DFT results

Sr2ScSbO6 in P21/c
functional: r2SCAN, Reuss's bound at 300 K
r2SCAN Reuss-averaged bulk modulus at 300 K: 151.9 GPa

orthorhombic CaMg2Pt in Cmcm
functional: r2SCAN+rVV10
bulk modulus K: 54 GPa

L12 Fe3Ge
functional: DFT-r2SCAN
maximum local magnetic moment: 2.73 μ_B
saturation magnetization: 1.85 T
magnitude of the spin polarization at the Fermi level: 19 %
energy change from FM to the most stable non-FM ordering: 157 meV per magnetic atom
experiment: ordered moment 2.2 μB (for Fe, by magnetisation measurements), saturation moment per atom 1.65 μB (cubic)

monoclinic Sr3PaO6 in P2_1/c
functional: DFT-r2SCAN
remark: the magnetic order is undecided
maximum local magnetic moment: 0.16 μ_B
saturation magnetization: 0.07 T
magnitude of the spin polarization at the Fermi level: 100 %
energy change from FM to the most stable non-FM ordering: 0.0 meV per magnetic atom

ScPt2In in Fm-3m
functional: r2SCAN+rVV10
E_form: -1.01 eV/atom

orthorhombic BaAu2In2 (113) in Pnma
functional: DFT-r2SCAN
surface energy σ: 0.65 J m⁻²

rhombohedral Cu3O2 (11-20) in R-3m
functional: DFT-r2SCAN
energy of adsorption of H2O (r²SCAN meta-GGA): -0.54 eV
energy of adsorption of NH3 (r²SCAN meta-GGA): -0.68 eV
H2O adsorption energy minus NH3 adsorption energy with the r2SCAN meta-GGA functional: 0.137 eV

rhombohedral Pr2Rh3Ge (20-25) in R-3m
functional: DFT-r2SCAN
surface energy σ: 1.31 J m⁻²

Cu4SnP10 in R3m
functional: r2SCAN+rVV10
E_form: -0.17 eV/atom

triclinic Mg2Cd3In6 in P-1, P in an interstitial position (P_i)
functional: DFT-r2SCAN
remark: sensitive to the k-mesh
Eb of one added P atom: 0.10 eV

triclinic Mn2Al13 (101) in P-1
functional: DFT-r2SCAN
WF: 4.20 eV

CsCl-type LuZn
functional: DFT-r2SCAN
net magnetic moment μ: 0.00 μ_B/atom

rhombohedral Na2AgIn2 (0001) in R-3m
functional: DFT-r2SCAN
WF: 2.20 eV

tetragonal Ta2Cu (100) in I4/mcm
functional: DFT-r2SCAN
WF: 3.69 eV

monoclinic Rb2HfSe3 in C2/c
functional: r2SCAN+rVV10
E_form: -1.57 eV/atom

YZr2Ga in Cmcm
functional: r2SCAN+rVV10
mass density: 6.05 g/cc
signed distance to the hull of all other phases (positive above): 47 meV per atom
E_coh: 5.20 eV/atom
density of states at the Fermi level: 0.92 per eV per atom

Sb4SiSe4 in P-3m1
functional: r2SCAN+rVV10, for its lowest face
surface energy: 0.18 J m⁻²

tetragonal HgCd8Be7O16 in I-4
functional: r2SCANh
calculated energy gap including spin-orbit interaction: 1.93 eV
mass density: 6.72 g/cc
signed distance to the hull of all other phases (positive above): 154 meV per atom

Nb15IrC8 in Cm
functional: DFT-PBEsol
calculated bandgap energy: 0.00 eV

Tm13In2 in P-1
functional: DFT-r2SCAN
cell volume per atom: 29.1 A^3/atom

hexagonal InGaSe3 in P6_1
functional: DFT-HSE06
calculated min. direct gap: 2.30 eV
calculated energy gap including spin-orbit interaction: 2.20 eV
mass density: 5.07 g/cc
signed distance to the hull of all other phases (positive above): -10 meV per atom

hexagonal Hf2AgN (0001) in P6_3/mmc
functional: DFT-r2SCAN
surface energy σ: 1.55 J m⁻²

rhombohedral Nb7Fe6 in R-3m
functional: DFT-r2SCAN
E_form: -0.02 eV/atom

tetragonal Ho5Tl2Ga in I4/mcm
functional: DFT-r2SCAN
cell volume per atom: 26.6 A^3/atom